Simulation summary

Measurements on GeSe (Pnma) find a volume of 22.57 Å³/atom (diffraction).
Q: What does rVV10 give for germanium monoselenide in P3m1, No. 156 (remark: doubtful: it relaxed to a cell whose proportions differ from the given one's by over 8%)?
A: The mean atomic volume is 27 Å³ per atom.

Q: What does LDA give for ZnYScAl in F-43m?
A: The frequency of the lowest Γ-point optical mode (negative values denote imaginary frequencies) is 137.5 1/cm.

Task: estimate the HSE06 result for BaCuInSi2 in I-4m2.
Answer: E<sub>f</sub> -0.2 eV atom⁻¹

Task: estimate the r2SCAN result for Ga<sub>7</sub>AlN<sub>8</sub> in R3m, No. 160.
Answer: mean atomic volume 11 Å³ per atom